First-principles data

compound & symmetry & system & theory & remark & result & experiment \\
\hline
sodium iodide & Fm-3m & (110) surface, 4.5 Å slab & PBEsol & - & specific surface energy 0.19 J/m^2 & - \\
tin germanide (SnGe7) & Amm2 & V(Sn)⁰, Sn-rich environment, 32 atoms per supercell & r2SCAN+rVV10 & doubtful: it includes the strain energy of another functional's geometry & E_form 2.42 eV & - \\
gallium aluminum arsenide (GaAl2As3) & P3m1 & (11-20) surface, 10.0 Å slab & HSE06@PBE & - & calculated smallest direct gap 1.701 eV & - \\
silver thallium selenide (AgTlSe) & Pnma & (010) surface, 6.9 Å slab & PBE0@PBE & - & electron affinity χ 3.41 eV & - \\
fluorite-type CoSi2 & Fm-3m & (111) surface, 15.5 Å film & PBEsol & - & work function Φ 5.15 eV & CoSi2 (Fm-3m): work function 4.4 eV (approximate mid-value of reported values) \\
1T-platinum(IV) selenide & P-3m1 & free-standing 2D crystal, 4 layers thick & PBE & - & Fermi-level density of states 0.178 states/eV per atom & - \\
cobalt copper silicide (CoCuSi2) & Pmn2_1 & - & SevenNet-0 (machine-learned potential) & doubtful: it relaxed to a cell whose proportions differ from the given one's by over 8% & bulk elastic modulus 142 GPa & - \\
Zn2AsBr & - & sheet & PBE & - & unit-cell parameter a 4.161 Å; z_max − z_min of the atomic positions 3.653 Å & - \\
potassium copper manganese sulfide (KCuMnS2) & I-4m2 & (100) surface, 7.8 Å slab & PBEsol & - & specific surface energy 0.52 J/m^2 & - \\
palladium diselenide & Pa-3 & (010) surface, 12.5 Å slab & PET-OMat-S (machine-learned potential) & - & specific surface energy 0.19 J/m^2 & - \\
CuPt-ordered InGaP2 & - & (11-20) surface, 8.0 Å slab & PBE & - & electron affinity χ 3.98 eV & - \\
TiSiO4 & Pmc21 & - & PBEsol & - & low-frequency dielectric constant 5.2 & Ti0.5Si0.5O2 (alloy): static permittivity 23 (sol-gel film calcined at 600 C, 0.5 kHz to 13 MHz, approximate) \\
GaB6As & C2 & O(i)⁰, 32 atoms per supercell, pure elements as reference & PBE & - & E_form -1.09 eV & - \\
GeSiO4 & Cmmm & (010) surface, 9.2 Å slab & SevenNet-0 (machine-learned potential) & - & specific surface energy 1.02 J/m^2 & - \\
HfZrCoNi3Si4 & P2 & - & PBEsol & - & net spin moment 0.08 μB per atom & - \\
Ti3CN2 & I4/mmm & (001) surface, 12.7 Å slab & PET-OMAD-S (machine-learned potential) & - & specific surface energy 1.26 J/m^2 & - \\
aluminum indium gallium oxide (Al2InGaO6) & P-3m1 & - & PET-OMAD-S (machine-learned potential) & - & V/N 10.3 A^3/atom & - \\
intermetallic Zr2Fe & I4/mcm & (101) surface, 10.4 Å slab & r2SCAN & - & work function Φ 3.78 eV & - \\
diindium trisulfide & R-3c & - & MACE-MPA-0 (machine-learned potential) & - & ΔEf -0.52 eV atom⁻¹ & In2S3 (I41/amd): formation enthalpy -355.6 kJ/mol (298 K) \\
magnesium tin arsenide (Mg2Sn2As3) & R3m & (11-20) surface, 10.1 Å slab & PET-OMAD-S (machine-learned potential) & - & specific surface energy 0.49 J/m^2 & - \\
calcium gallium arsenide (CaGa2As2) & R-3m & (11-20) surface, 4.0 Å slab & r2SCAN & - & VBM depth below vacuum 4.23 eV & - \\
intermetallic NiRuCuAl & F-43m & Ga(Ni), 1/8 substitution & PBE & doubtful & density of states within about 0.4 eV of the Fermi energy 0.941 states/eV per atom; spin polarization around the Fermi energy -23.80 % & - \\
epsilon-gallium monoselenide & - & free-standing 2D crystal, 3 layers thick & PBE+D3(BJ) & - & VBM depth below vacuum 5.31 eV & GaSe (P-6m2): ionisation energy 5.4 eV (ultraviolet photoemission in ultrahigh vacuum) \\
Pd & Fm-3m & - & PBE & - & V/N 15.3 A^3/atom & volume 14.71 Å³/atom (diffraction) \\
delafossite PdCoO2 & R-3m & (11-20) surface, 4.3 Å film & PBE & - & specific surface energy 1.44 J/m^2 & - \\
ZrMoSe2Te2 & Cm & free-standing 2D crystal, 2 layers thick & PBE+D3(BJ) & - & density of states within about 0.2 eV of the Fermi energy 0.479 states/eV per atom & - \\
intermetallic CoCu2 & I4/mmm & (001) surface, 5.6 Å slab & PBE & - & net spin moment 0.55 μB per atom & - \\
molybdenum monophosphide & P6_3/mmc & - & PBEsol & - & V/N 14.1 A^3/atom & MoP (P-6m2): volume 14.35 Å³/atom (diffraction) \\
Cs2Pb2Cl3Br3 & Amm2 & - & PW91 & - & directional harmonic mean hole mass ⟨1/mh*⟩⁻¹ 0.282 m0 & - \\
copper & - & (111)-oriented film, ≈10 Å thick, Cu → Ni substitution at the outermost Cu sites & PBEsol & - & density of states within about 0.2 eV of the Fermi energy 1.002 states/eV per atom & - \\
intermetallic NbNi2Al & Fm-3m & Mn(Nb), 1/8 substitution & PBEsol & - & density of states within about 0.4 eV of the Fermi energy 0.720 states/eV per atom; spin polarization around the Fermi energy 0.73 %; total magnetization of the cell 3.055 μ_B; maximum site-projected spin moment 3.389 μ_B & - \\
intermetallic Co6Pd & C2/m & - & MACE-MPA-0 (machine-learned potential) & without LO-TO splitting & ω_max(Γ) 231 cm⁻¹ & - \\